DFT results

Task: estimate the r2SCAN+rVV10 result for TaNbMn in No. 74.
Answer: DOS near E$_{F}$ (about ±0.2 eV) 0.725 states/eV per atom, spin polarisation in the vicinity of the Fermi level 46.40 % and highest spin moment of any atom 2.171 Bohr magnetons

Q: What does r²SCAN give for InGa3PSb3 in P3m1 (-1% uniaxial strain along [1-100])?
A: The frequency of the lowest Γ-point optical mode (negative values denote imaginary frequencies) is 33.00 1/cm.

Task: estimate the PET-OMat-S (machine-learned potential) result for Ti$_{3}$N$_{4}$ in No. 62.
Answer: cell volume per atom 10.2 Å³/atom

Task: estimate the PBEsol result for BiFeB$_{2}$O$_{6}$ in No. 148 (cell parameters taken from YFeB$_{2}$O$_{6}$).
Answer: frequency of the lowest Γ-point optical mode (negative values denote imaginary frequencies) 108.0 1/cm

Task: estimate the PET-OMAD-S (machine-learned potential) result for SrCP$_{2}$ in No. 166.
Answer: cell volume per atom 29.8 Å³/atom

Q: What does HSE06 give for BaCuAl$_{3}$ in No. 107 (remark: doubtful: it includes the strain energy of another functional's geometry)?
A: The heat of formation is -0.24 eV per atom.

Q: What does r²SCAN give for CsInBr3 in Imm2 (remark: doubtful)?
A: The orientationally averaged effective hole mass (harmonic average) is 1.776 m0.

Task: estimate the HSE06+D3(BJ) result for AgAuGe$_{2}$Se$_{2}$S$_{4}$ in No. 8 (remark: doubtful: the cell and its end members may not have kept one structure).
Answer: energy of mixing ΔE$_{mix}$ (reference states: AgGeSeS$_{2}$ and AuGeSeS$_{2}$, both in space group C2/m) -21.35 meV atom⁻¹

Q: What does revTPSS give for CsScS$_{2}$ in No. 194 (remark: doubtful: it includes the strain energy of another functional's geometry)?
A: The heat of formation is -1.79 eV per atom.

Task: estimate the WC result for LaAuGa2 in R-3m (+1.5% biaxial strain in the (0001) plane).
Answer: calculated VBM–CBM gap 0.00 eV

Task: estimate the rev-vdW-DF2 result for HfSe2 in R-3m (+1.5% biaxial strain in the (0001) plane).
Answer: strain energy 4.547 meV atom⁻¹ and ⟨σ$_{∥}$⟩ (tension positive) 1.868 GPa

Q: What does SG4 give for LiSr$_{2}$AuO$_{4}$ in No. 123?
A: The cell volume per atom is 13.8 Å³/atom.

Q: What does SevenNet-0 (machine-learned potential) give for ordered Mg$_{0.5}$Zn$_{0.5}$Pd in No. 123 (remark: doubtful: it relaxed to a cell whose proportions differ from the given one's by over 8%; without LO-TO splitting)?
A: The highest Γ-point phonon frequency is 243 1/cm.

Task: estimate the PBEsol result for ScAgCd2 in Fm-3m.
Answer: heat of formation -0.25 eV per atom

Q: What does LDA give for Mn2FeGa in F-43m (remark: doubtful)?
A: The heat of formation is -0.06 eV per atom.

Task: estimate the WC result for ordered Ba$_{0.5}$Sr$_{0.5}$Al$_{2}$ in No. 44.
Answer: DOS near E$_{F}$ (about ±0.2 eV) 0.187 states/eV per atom

Task: estimate the r2SCAN+D3(BJ) result for Ag2HfBr4Cl2 in C2/m (remark: doubtful).
Answer: orientationally averaged effective hole mass (harmonic average) 1.226 m0

When unstrained ZrSe2 (P-3m1) is measured, the smallest direct gap is 1.61 eV.
Q: What does HSEsol give for ZrSe2 in R-3m (+0.75% biaxial strain in the (0001) plane)?
A: The calculated E$_{g}$ (direct) is 1.813 eV.

Task: estimate the r²SCAN result for La2Pd2PAsO2 in P4mm (remark: without LO-TO splitting).
Answer: highest Γ-point phonon frequency 398 1/cm

Task: estimate the PBEsol result for NaIBr$_{6}$ in No. 148.
Answer: elastic stiffness c33 22.37 GPa, elastic stiffness c44 4.46 GPa, ν$_{H}$ 0.321, aggregate compressional wave velocity V$_{P}$ 2.183 km s⁻¹, transverse elastic wave velocity in the polycrystal 1.121 km s⁻¹ and Debye temperature Θ$_{D}$ from the average sound velocity 117.7 K

Task: estimate the PBEsol result for Fe$_{2}$Si in No. 164 (+0.75% [0001]/[11$\bar{2}$0] shear strain) (remark: without LO-TO splitting).
Answer: highest Γ-point phonon frequency 375 1/cm

Q: What does PET-OMat-S (machine-learned potential) give for ordered Mg$_{0.4}$Cd$_{0.2}$Zn$_{0.4}$Se in No. 160 (remark: without LO-TO splitting)?
A: The highest Γ-point phonon frequency is 311 1/cm.

As measured, unstrained Sr3V2O8 (R-3m) has an optical gap of 3.75 eV (powder, diffuse reflectance edge).
Task: estimate the HLE17 result for palmierite-type Sr$_{3}$V$_{2}$O$_{8}$ ((0001) in-plane biaxial strain of -2.4%).
Answer: calculated VBM–CBM gap 3.68 eV

Q: What does r2SCAN+D3(BJ) give for Sn$_{2}$TaSe$_{4}$Te$_{2}$ in No. 156 (remark: without LO-TO splitting)?
A: The highest Γ-point phonon frequency is 258 1/cm.